Calculated properties

[a thermal average over PBEsol's bands (fitted to HSE06's, with spin-orbit coupling)] orthorhombic BaO3 (Aea2, no. 41): electrons' conductivity mass on HSE06's bands = 1.177 mₑ
[HSE] trigonal InGeO3 (P-31m, no. 162): calculated least direct gap = 3.11 eV, calculated band gap with spin-orbit coupling = 2.80 eV
[r²SCAN] Eu2Ni2SiC (Immm): bulk modulus = 91 GPa
[r²SCAN] (10-11)-oriented trigonal Nb4W2Mo3 surface (P-3m1, no. 164): surface energy = 3.35 J/m2
[HSE] monoclinic iron(III) sulfate: volume = 12.5 Å³/atom; vs expt.: volume 11.60 Å³/atom (diffraction)
[r²SCAN] monoclinic Zn3Ta2O8 (C2/c, no. 15): formation energy = -2.44 eV/atom
[r2SCAN+rVV10] orthorhombic Sr3TaAs3O (Pnma, no. 62): formation energy = -1.69 eV/atom
[r2SCAN+rVV10] (0001)-oriented rhombohedral ScIn2Se4 surface (R-3m, no. 166): surface energy = 0.15 J/m2
[Boltzmann equation in the hybrid HSE06] GeSi7 (P-43m), temperature: 300: mean lattice thermal conductivity at 300 K by the Boltzmann equation in HSE06 = 70.88 W/(m K), lattice thermal conductivity in its worst direction at 300 K by the Boltzmann equation in HSE06 = 70.88 W/(m K), ratio of the best direction's lattice thermal conductivity to the worst's at 300 K by the Boltzmann equation in HSE06 = 1.00, mean width of the phonons, as a share of their frequency, at 300 K by the Boltzmann equation in HSE06 = 0.30 %, share of the lattice thermal conductivity that is tunnelling between modes at 300 K by the Boltzmann equation in HSE06 = 0.34 %
[r²SCAN] orthorhombic V5GaC2 (Amm2, no. 38): volume = 11.8 Å³/atom
[r2SCAN+DMFT at 600 K with a fixed double counting, paramagnetic, with an assumed rate for phonons] Pr3Co13B2 (P6/mmm): resistivity at 600 K by DMFT = 88 μΩ cm
[r2SCAN, for the best-conducting or the mean polarisation] B2 yttrium monosulfide (remark: above a zero of ε1 at 1.85 eV that is too damped to count): energy of the lowest plasmon for the best-conducting or the mean polarisation = 18.00 eV
[HSE06, of the electrons alone, at long wavelengths] stannite CuZn2GaS4: birefringence = 0.013, refractive index = 2.373
[r²SCAN] rhombohedral calcium magnesium oxide (CaMgO2) (R-3m, no. 166), (10-14) surface: surface energy = 0.80 J/m2
[a model fitted to full electron-phonon transport (PBEsol, on bands fitted to HSE06's)] orthorhombic Cd2ZnS3 (Imm2, no. 44): best power factor with electrons, as a mean over directions, by a model fitted to full matrix elements = 4.0 μW/(cm K²)
[r2SCAN+rVV10] Sc5Sb4S (R-3m): shear modulus = 46 GPa, Young's modulus = 114 GPa
[r²SCAN] Zr5GeSb3 (P63/mcm): bulk modulus = 121 GPa
[r2SCANh] LaGeS3 (P21/c) (remark: without LO-TO splitting): highest zone-center phonon frequency = 426 cm-1
[HSE06 with spin-orbit coupling where it matters, at 300 K] beta-gallium(III) oxide (C2/m, no. 12): density-of-states mass of the holes in HSE06 = 7.45 mₑ
[r2SCAN+rVV10] anti-Ruddlesden-Popper Sr4P2O: density-of-states mass of the electrons = 0.36 mₑ, density-of-states mass of the holes = 2.19 mₑ, electrons' least distance to the next band, among the states near their edge = 0.76 eV, electron mass in the lightest direction = 0.25 mₑ, electron mass in the heaviest direction = 0.88 mₑ, distance from the electrons' edge to the other spin's = 0.00 eV
[r²SCAN] BaZnO2 (P3121), (01-12) surface: ionization energy = 4.48 eV
[r²SCAN] NiHfF6 (Fm-3m), (01-12) surface: surface energy = 0.47 J/m2
[isotropic Eliashberg theory in r2SCAN] cubic HfCu4Ag (F-43m, no. 216): superconducting temperature by isotropic Eliashberg theory = 0.4 K
[Boltzmann equation in r2SCAN] monoclinic hafnia (P21/c, no. 14): share of the lattice thermal conductivity that is tunnelling between modes in r2SCAN at 300 K = 2.87 %, ratio of the best direction's lattice thermal conductivity to the worst's at 300 K by the Boltzmann equation in r2SCAN = 1.35, lattice thermal conductivity in its worst direction at 300 K by the Boltzmann equation in r2SCAN = 10.30 W/(m K), mean width of the phonons, as a share of their frequency, in r2SCAN at 300 K = 1.4 %, mean lattice thermal conductivity at 300 K by the Boltzmann equation in r2SCAN = 12.35 W/(m K); vs expt.: thermal conductivity 1.67 W/(m K) (monoclinic, 311 K)
[DD-RSH-CAM] monoclinic BeAl2SiN4 (Pc, no. 7): calculated band gap = 7.39 eV
[r²SCAN] monoclinic Pr2C2H (C2/c, no. 15): bulk modulus = 62 GPa
[r²SCAN] hexagonal scandium monotelluride (ScTe) (P63/mmc, no. 194): phonon-limited resistivity at 300 K along the best direction in r2SCAN = 68.03 μΩ cm
[r²SCAN] Y2Zr3Si4 (P41212), (113) surface: surface energy = 1.83 J/m2
[r2SCAN, with independent particles] tetragonal PrZn2Ge2 (I4/mmm, no. 139): film's extinction coefficient k at 193 nm = 2.41, film's refractive index n at 193 nm = 0.87
[r²SCAN] double perovskite Nd2ZnIrO6: density = 8.69 g/cm³, energy above competing phases = 17 meV/atom
[the Bethe-Salpeter equation (on r2SCAN's bands)] orthorhombic SrDy2O4 (Pnma, no. 62): binding energy of the lowest singlet exciton by the Bethe-Salpeter equation = 0.511 eV, height of the lowest singlet exciton above the lowest triplet = 34.2 meV, separation of the lowest singlet from the first that isn't dark = 301 meV
[r²SCAN] monoclinic Fe3Ni8 (C2/m, no. 12): volume = 10.8 Å³/atom